Computed values

GeSi2C2Sn [#119] was studied in DFT-HSE06, where its mean atomic volume equals 15.4 Å³ per atom.
Within DFT-PBEsol, NbPtSi [#74] is found to have a mean atomic volume of 14.8 Å³ per atom. When NbPtSi (Pnma) is measured, the volume is 15.00 Å³/atom (diffraction).
Within OFR2, Pt6GaSn [Fm-3m] is found to have a mean atomic volume of 15.5 Å³ per atom.
Within r²SCAN+D3(BJ), Hg2ZnSeTe2 [#156] (at p = 4 GPa) is found to have a mean atomic volume of 28.4 Å³ per atom.